Simulation summary

With HSE06, we obtain for MgTe (R3m) a theoretical band gap Eg of 3.30 eV. Measurements on MgTe (phase not stated) find a band gap of 3.5 eV (approximate value). With MS2, we obtain for Cd2SrP2 (P-3m1, No. 164) a theoretical band gap Eg of 1.10 eV. In experiments on it, the band gap is 1.29 eV (a direct gap, at 298 K, by photoluminescence, on a powder). Calculations on In3Ti5 (Cmmm, No. 65) (with the lattice vectors of Ti5Mg3) with HSE06 yield a theoretical band gap Eg of 0.00 eV. Calculations on ZnCdMg2O4 (P3m1, No. 156) with evGW@r²SCAN yield a theoretical band gap Eg of 2.92 eV. Calculations on Nb5Pt (C2/m) with OFR2 yield a theoretical band gap Eg of 0.00 eV. Calculations on AgCd2SbSe4 (Cm) with M11 yield a theoretical band gap Eg of 5.60 eV. Calculations on HfTeHI (R3m) with rVV10 yield a theoretical band gap Eg of 1.35 eV. With GW (G₀W₀@r²SCAN), we obtain for Ga2BPAs2 (Imm2, No. 44) (biaxially strained by +3% in the (001) plane) a theoretical band gap Eg of 0.93 eV.